| formula | space group | case | theory | result | measured |
|---|---|---|---|---|---|
| chalcopyrite cadmium silicon diphosphide (110) | - | - | HSE06, with the vacuum from r2SCAN+rVV10 | HSE06-calculated ionization energy (IE) 5.81 eV; E_vac − E_C (HSE06) 3.83 eV | - |
| Zn2HgF6 (100) | Pnma | - | HSE06, with the vacuum from r2SCAN+rVV10 | HSE06-calculated ionization energy (IE) 9.02 eV; E_vac − E_C (HSE06) 4.75 eV | - |
| CdTlAsS3 (001) | Cmce | - | HSE06, with the vacuum from r2SCAN+rVV10 | HSE06-calculated ionization energy (IE) 4.93 eV; HSE06 electron affinity of the most stable surface 2.53 eV | - |
| mercury gallium sulfide (100) | I-4 | - | HSE06, with the vacuum from r2SCAN+rVV10 | HSE06-calculated ionization energy (IE) 7.45 eV; HSE06 electron affinity of the most stable surface 4.66 eV | - |
| arsenous iodide (0001) | R-3 | - | HSE06, with the vacuum from r2SCAN+rVV10 | HSE06-calculated ionization energy (IE) 6.41 eV; HSE06 electron affinity of the most stable surface 3.64 eV | - |
| germanium(II) sulfide (010) | Pca21 | - | HSE06, with the vacuum from r2SCAN+rVV10 | HSE06-calculated ionization energy (IE) 4.94 eV; HSE06 electron affinity of the most stable surface 3.66 eV | GeS (Pnma): electron affinity 4.11 eV (photoemission ionisation energy minus band gap); GeS (orthorhombic layered, Pnma): ionisation energy 5.74 eV (XPS) |
| CdI2-type germanium(II) iodide (0001) | P-3m1 | - | HSE06, with the vacuum from r2SCAN+rVV10 | HSE06-calculated ionization energy (IE) 5.93 eV; HSE06 electron affinity of the most stable surface 3.43 eV | - |
| α-lead(II) orthovanadate (001) | C2 | - | HSE06, with the vacuum from r2SCAN+rVV10 | HSE06-calculated ionization energy (IE) 6.19 eV; HSE06 electron affinity of the most stable surface 2.14 eV | - |
| V2Mo2O11 | P-1 | (1-10) surface | HSE06, with the vacuum from r2SCAN+rVV10 | HSE06-calculated ionization energy (IE) 8.89 eV; E_vac − E_C (HSE06) 6.24 eV | - |
| half-Heusler IrTaGe (110) | - | - | HSE06, with the vacuum from r2SCAN+rVV10 | HSE06-calculated ionization energy (IE) 4.94 eV; E_vac − E_C (HSE06) 3.32 eV | - |
| Sn2TeO7 (100) | C2221 | - | HSE06, with the vacuum from r2SCAN+rVV10 | HSE06-calculated ionization energy (IE) 11.35 eV; E_vac − E_C (HSE06) 8.93 eV | - |
| bismuth(III) chloride (010) | Cmcm | against: GaAs | HSE06, with the vacuum from r2SCAN+rVV10 | HSE06-calculated ionization energy (IE) 8.57 eV; E_vac − E_C (HSE06) 4.81 eV | - |
| Ag3Na2RbSb2 (0001) | R-3m | - | HSE06, with the vacuum from r2SCAN+rVV10 | HSE06-calculated ionization energy (IE) 2.88 eV; E_vac − E_C (HSE06) 1.89 eV | - |